Crystal, Symmetry, Case, Functional, Remark, V/N [Å3/atom], measured
CoMn, R-3m, -, r2SCAN meta-GGA, -, 10.2, -
In2Al2N3As, Pm, -1% biaxial strain in the (001) plane, BLYP, -, 16.6, -
GaAl6P4As3, R3m, -1% biaxial strain in the (11-20) plane, GFN1-xTB (tight binding), -, 21.3, -
BaHCl2, P2/m, -, r2SCAN meta-GGA, -, 25.1, -
Sr2ZrTiO6, C2/m, +0.8% biaxial strain in the (001) plane, r2SCAN meta-GGA, -, 13.0, -
ordered In0.25Al0.75N, Pm, -, PET-OMAD-S (machine-learned potential), -, 11.6, -
Hf2MoPd, Fm-3m, -, PET-OMAD-S (machine-learned potential), -, 17.5, -
normal spinel magnesium orthostannate, -, -, r2SCAN meta-GGA, -, 11.2, -
K3LuNb2O8, P-3m1, -, SCAN+rVV10, -, 16.7, -
Sr2SBr2, R-3m, -, r²SCAN+D3(BJ), -, 32.5, -
CaPr2S3, P-3m1, -, PET-OMat-S (machine-learned potential), -, 24.1, -
PdNiAgIn2, P3m1, at 4 GPa, vdW-DF3-opt1, -, 17.3, -
CaPb4Se3S2, Cm, -, PET-OMat-S (machine-learned potential), -, 28.2, -
cesium hexachloroantimonate(V), R-3, -1.2% biaxial strain in the (0001) plane, r²SCAN+D3(BJ)-ATM, -, 29.0, -
mercury gallium selenide, P-42m, -, HISS, -, 25.7, -
Hf5Cd, P4/mmm, -, AM05, -, 21.2, -
RuRh4Al5, P4/mmm, -, optB88-vdW, -, 13.6, -
NiAu, R-3m, -, HSE06 hybrid DFT, doubtful, 15.1, -
Ti3Mo5, Im-3m, -, r2SCAN meta-GGA, -, 15.6, -
LaAlGe, I41md, -, DFT-LDA, -, 22.4, volume 23.23 Å³/atom (diffraction)
Li2RuZnC6N6, Fm-3m, -, HSE06 hybrid DFT, -, 18.5, -
CrWSi4, F222, -, optB88-vdW, -, 13.1, -
digallium pentatelluride, I4/m, +1.5% uniaxial strain along [100], MACE-MPA-0 (machine-learned potential), -, 33.2, -
calcium orthostannate, Pbam, at 9 GPa, DFT-LDA, -, 11.9, Ca2SnO4 (Pbam) at ambient pressure: volume 13.02 Å³/atom (diffraction)
fluorite-type strontium chloride, Fm-3m, +2.4% biaxial strain in the (111) plane, PET-OMat-S+D3(BJ) (machine-learned potential), -, 28.7, unstrained SrCl2 (Fm-3m): volume 28.23 Å³/atom (diffraction)
In2Al5Sb4As3, R3m, at 3 GPa, HSE06 hybrid DFT, -, 26.8, -
tungsten dinitride, Fd-3m, +2.4% biaxial strain in the (001) plane, r2SCAN meta-GGA, -, 26.1, unstrained WN2 (R-3m): volume 13.18 Å³/atom (diffraction)
Au2In, Cmcm, -, DFT-LDA, -, 18.6, -
ordered Mg0.5Cd0.5O, R-3m, -, DFT-LDA, -, 10.8, -
RbLi2F3, I4/mmm, -, DFT-LDA, -, 11.3, -
β1-Mg3Nd, -, -, HSE06 hybrid DFT, -, 27.2, volume 25.23 Å³/atom (diffraction)
LuSb2O4Cl, P4/mmm, -, r²SCAN+D3(BJ), -, 15.1, -